Computed values

Measurements on unstrained NiAl (CsCl structure, Pm-3m) find a band gap of 0 eV (metallic, no gap). When B2 NiAl [Pm$\bar{3}$m, cubic] (sheared by +4.5% between the [001] and [110] axes) is calculated with HSE06, the theoretical band gap is 0.00 eV.
When unstrained BN (hexagonal, P63/mmc) is measured, the band gap is 6.0 eV (direct). We ran B3LYP on w-BN (uniaxial strain ε = -2.4% along [1$\bar{1}$00]) and found that its theoretical band gap is 7.17 eV.
We ran evGW0@r2SCAN on ordered Sn$_{0.25}$Si$_{0.75}$O$_2$ [Cmmm, orthorhombic] and found that its theoretical band gap is 6.43 eV.
We ran HSE06 on ordered TiTa$_{0.5}$Nb$_{0.5}$N$_2$ [I4/mmm, tetragonal] and found that its theoretical band gap is 0.00 eV.
When Zn$_6$SSe$_4$Te [P3m1, trigonal] is calculated with LDA, the theoretical band gap is 0.20 eV.
When NaLi2Lu3S6 [C2/m] is calculated with r2SCAN+D4, the theoretical band gap is 2.52 eV.
We ran TASK on Ge [P43212] (+1.12% shear strain between [110] and [001]) and found that its theoretical band gap is 1.02 eV.
We ran LDA (VWN) on ordered Pd$_2$Si$_{0.5}$Ge$_{0.5}$ [Imma, orthorhombic] and found that its theoretical band gap is 0.00 eV.
Experiment gives CdSiP2 (I-42d) a band gap of 2.2 eV. When chalcopyrite CdSiP$_2$ is calculated with LAK, the theoretical band gap is 1.94 eV.
We ran GW (G0W0@HSE06) on SrAl2S4 [I422] (on the lattice of BaAl2S4) and found that its theoretical band gap is 5.35 eV.
We ran HSE06 on ordered In$_{0.25}$Ga$_{0.25}$Al$_{0.5}$Sb$_{0.5}$As$_{0.5}$ [Cm, monoclinic] (uniaxial strain ε = +1.2% along [010]) and found that its theoretical band gap is 0.93 eV.
We ran DD-r2SCANH on ordered Cd$_{0.5}$Zn$_{0.5}$Se$_{0.5}$Te$_{0.5}$ [I2$_1$2$_1$2$_1$, orthorhombic] and found that its theoretical band gap is 1.85 eV.
Measurements on LiTa0.75Nb0.25O3 (alloy, R3c) find a band gap of 4.18 eV (diffuse reflectance). When ordered LiTa$_{0.75}$Nb$_{0.25}$O$_3$ [Im$\bar{3}$m, cubic] is calculated with vdW-DF2, the theoretical band gap is 2.14 eV.
When FeGe2 (I4/mcm) is measured, the band gap is 0 eV (metallic, no gap). We ran HSEsol on CuAl2-type FeGe$_2$ and found that its theoretical band gap is 0.00 eV.
When Ca$_3$MgAsSe$_2$Cl [Immm, orthorhombic] is calculated with PBE0, the theoretical band gap is 2.84 eV.
When AuGeAs$_2$ [C2/m, monoclinic] ((100) plane strained biaxially by +1%) is calculated with HSE06, the theoretical band gap is 0.00 eV.